DFT results

Cd4SeSTe2 (Pm) by DFT (PBEsol) => volume 30 Å³ per atom
AgScF4 (R-3m), in the NaScF4 lattice by DFT (r2SCAN) => calculated smallest direct gap 2.960 eV
NaInSe2 (R-3m), uniaxial [1-100] strain of +2.4% by revPBE+D3(BJ) => volume 24 Å³ per atom; vs lab value: unstrained NaInSe2 (R-3m): volume = 23.79 Å³/atom (diffraction)
Sc3Y2Al3N8 (Cm) by B3LYP => calculated smallest direct gap 2.800 eV